Simulation summary

r2SCAN gives Li3Hf4Ni4In3Sn in R3m (temperature: 300) a lattice thermal conductivity κ_L in the c direction at 300 K from the phonon BTE with the r2SCAN functional of 8.23 W/m·K.

r2SCAN+rVV10 predicts that Sb3Se2 in C2/m (temperature: 300) has a lattice thermal conductivity κ_L in the c direction at 300 K from the phonon BTE with the r2SCAN functional of 0.63 W/m·K.

r2SCAN+rVV10 predicts that ordered Sr0.5Ca0.5Se in R-3m (temperature: 300, grain: 20) has a lattice thermal conductivity κ_L in the c direction at 300 K from the phonon BTE with the r2SCAN functional of 9.98 W/m·K.

r2SCAN gives RuOsBe2Ge2 in P4mm (temperature: 300) a lattice thermal conductivity κ_L in the c direction at 300 K from the phonon BTE with the r2SCAN functional of 14.36 W/m·K and a lattice thermal conductivity enhancement on isotopic purification at 300 K (r2SCAN) of 15.1 %.

r2SCAN+rVV10 predicts that ZnSb2 in P21/c (temperature: 300) has a lattice thermal conductivity κ_L in the c direction at 300 K from the phonon BTE with the r2SCAN functional of 8.93 W/m·K.

r2SCAN gives La2Pt2O7 in Fd-3m (temperature: 300) a lattice thermal conductivity κ_L in the c direction at 300 K from the phonon BTE with the r2SCAN functional of 12.39 W/m·K.

r2SCAN gives beta-Y2Si2O7 in C2/m (temperature: 300) a lattice thermal conductivity κ_L in the c direction at 300 K from the phonon BTE with the r2SCAN functional of 8.87 W/m·K and a r2SCAN-calculated κ_ph/CLTE at T = 300 K of 5.14 MW/m. Experimentally, it has a thermal conductivity of 6.5 W/(m K) (polycrystal, 295 K, TDTR on single grains).

r2SCAN gives half-Heusler YNiSb (temperature: 300) a lattice thermal conductivity κ_L in the c direction at 300 K from the phonon BTE with the r2SCAN functional of 9.09 W/m·K. Experimentally, YNiSb (F-43m) has a thermal conductivity of 2.3 W/(m K) (300 K, lattice part).

r2SCAN gives BePt4S5 in P-4m2 (temperature: 300) a lattice thermal conductivity κ_L in the c direction at 300 K from the phonon BTE with the r2SCAN functional of 15.52 W/m·K.

r2SCAN predicts that Cu2MgGeTe4 in I-42m (temperature: 300) has a lattice thermal conductivity κ_L in the c direction at 300 K from the phonon BTE with the r2SCAN functional of 5.53 W/m·K.

r2SCAN predicts that NaCuIn2Te4 in I-4 (temperature: 300) has a lattice thermal conductivity κ_L in the c direction at 300 K from the phonon BTE with the r2SCAN functional of 1.52 W/m·K.

r2SCAN+rVV10 predicts that ordered Mg0.5Zn0.5Se in R3m (temperature: 300) has a lattice thermal conductivity κ_L in the c direction at 300 K from the phonon BTE with the r2SCAN functional of 12.49 W/m·K and a κ_L enhancement of the isotopically pure crystal over natural abundance at 300 K in r2SCAN with van der Waals interactions of 6.2 %.

r2SCAN predicts that Cs4CdIn2Si20 in P42/mmc (temperature: 300) has a lattice thermal conductivity κ_L in the c direction at 300 K from the phonon BTE with the r2SCAN functional of 5.32 W/m·K.

r2SCAN predicts that Zn2AlPN4 in I-4 (temperature: 300) has a lattice thermal conductivity κ_L in the c direction at 300 K from the phonon BTE with the r2SCAN functional of 45.99 W/m·K.

r2SCAN gives Al4Si3O12 in C2/m (temperature: 300) a lattice thermal conductivity κ_L in the c direction at 300 K from the phonon BTE with the r2SCAN functional of 20.14 W/m·K.

r2SCAN+rVV10 predicts that Sr2PtAs2 in Cmc21 (temperature: 300) has a lattice thermal conductivity κ_L in the c direction at 300 K from the phonon BTE with the r2SCAN functional of 1.78 W/m·K.

r2SCAN gives Re2SiO6 in P-31m (temperature: 300) a lattice thermal conductivity κ_L in the c direction at 300 K from the phonon BTE with the r2SCAN functional of 54.20 W/m·K.

r2SCAN+rVV10 predicts that RbGaSb4 in Pnma (temperature: 300) has a lattice thermal conductivity κ_L in the c direction at 300 K from the phonon BTE with the r2SCAN functional of 0.73 W/m·K.

r2SCAN predicts that LuPaO4 in R-3m (temperature: 300) has a lattice thermal conductivity κ_L in the c direction at 300 K from the phonon BTE with the r2SCAN functional of 6.89 W/m·K.

r2SCAN gives Sc4Zr3O12 in P-1 (temperature: 300) a lattice thermal conductivity κ_L in the c direction at 300 K from the phonon BTE with the r2SCAN functional of 3.80 W/m·K.

r2SCAN gives Li2AuTaTe4 in P-42m (temperature: 300) a lattice thermal conductivity κ_L in the c direction at 300 K from the phonon BTE with the r2SCAN functional of 3.63 W/m·K.

r2SCAN predicts that MgAl3SiAs5 in C2221 (temperature: 300) has a lattice thermal conductivity κ_L in the c direction at 300 K from the phonon BTE with the r2SCAN functional of 35.81 W/m·K.

r2SCAN gives wurtzite BSb (temperature: 300) a lattice thermal conductivity κ_L in the c direction at 300 K from the phonon BTE with the r2SCAN functional of 286.08 W/m·K.

r2SCAN+rVV10 gives NaAlTe3 in Pnma (temperature: 300) a lattice thermal conductivity κ_L in the c direction at 300 K from the phonon BTE with the r2SCAN functional of 0.70 W/m·K.